Simulation summary

r2SCAN+rVV10 gives CaZn2P2 (space group P-3m1) a κ_ph,a (300 K, r2SCAN BTE) of 7.99 W/m·K, a b-axis lattice thermal conductivity at 300 K from the Boltzmann transport equation with r2SCAN of 7.99 W/m·K, a κ_ph ∥ c (300 K, BTE, r2SCAN) of 5.30 W/m·K, a r2SCAN BTE mean free path Λ_50 at 50% thermal conductivity accumulation at 300 K of 53.6 nm, a lattice contribution to the thermal conductivity at 300 K (directional average, single isotope per element, r2SCAN + BTE) of 7.33 W/m·K and a four-phonon contribution to the total scattering rate of heat-carrying phonons at 300 K (BTE, r2SCAN) of 7.1 %. In experiments on it, the thermal conductivity is 3.3 W/(m K) (295 K, experimental lattice thermal conductivity).